When calcium aluminum selenide (Ca<sub>2</sub>Al<sub>2</sub>Se<sub>5</sub>) (space group P-3m1) is calculated with optPBE-vdW, the atomic volume is 26.8 Å^3/atom.
We ran HSE06 hybrid DFT on tantalum titanium antimonide (TaTiSb) (space group P4/nmm) and found that its atomic volume is 18.6 Å^3/atom.
We ran DFT-LDA on potassium nickel selenide (KNi<sub>2</sub>Se<sub>2</sub>) (space group I4/mmm) and found that its atomic volume is 18.3 Å^3/atom. As measured, KNi2Se2 (I4/mmm) has a volume of 20.49 Å³/atom (300 K, diffraction).
We ran HSE06 hybrid DFT on intermetallic AgAl<sub>4</sub> (space group R-3m) and found that its atomic volume is 16.5 Å^3/atom.
We ran MACE-MPA-0 (machine-learned potential) on Sn<sub>2</sub>Ta<sub>3</sub>SbO<sub>12</sub> (space group P1) and found that its atomic volume is 13.5 Å^3/atom.
When calcium nickel gold nitride (Ca<sub>2</sub>NiAuN) (space group P4/mmm) is calculated with r2SCAN meta-GGA, the atomic volume is 17.9 Å^3/atom.
We ran r2SCAN meta-GGA on orthorhombic BaSi2 (space group Pnma) and found that its atomic volume is 29.5 Å^3/atom. When it is measured, the volume is 29.03 Å³/atom (diffraction).
When TiNbMoAl (space group P4mm) is calculated with SevenNet-0 (machine-learned potential), the atomic volume is 16.5 Å^3/atom.
We ran r2SCAN+SOC on ordered Sc<sub>2</sub>P<sub>0.5</sub>As<sub>0.5</sub>Bi (space group P2/m) and found that its atomic volume is 23.0 Å^3/atom.
We ran r2SCAN meta-GGA on BaSrPCl (space group R3m) and found that its atomic volume is 32.8 Å^3/atom.
When ruthenium nickel silicide (RuNi<sub>2</sub>Si<sub>3</sub>) (space group P4/mmm) is calculated with HSE06 hybrid DFT, the atomic volume is 11.4 Å^3/atom.
We ran DFT-LDA on In2AlGaSe4 (space group P1) and found that its atomic volume is 25.1 Å^3/atom.
We ran vdW-DF on HfWS<sub>2</sub>Te<sub>2</sub> (space group P3m1) and found that its atomic volume is 25.9 Å^3/atom.
We ran DFT-LDA on HfZrS4 (space group C2/m) (-4.5% uniaxial strain along [010]) and found that its atomic volume is 20.9 Å^3/atom.
We ran r2SCAN+SOC on Zn4SSe3 (space group P3m1) (-0.5% biaxial strain in the (0001) plane) and found that its atomic volume is 21.8 Å^3/atom.
We ran PET-OMAD-S (machine-learned potential) on SrPdCuGe₂ (space group No. 119) and found that its atomic volume is 18.7 Å^3/atom.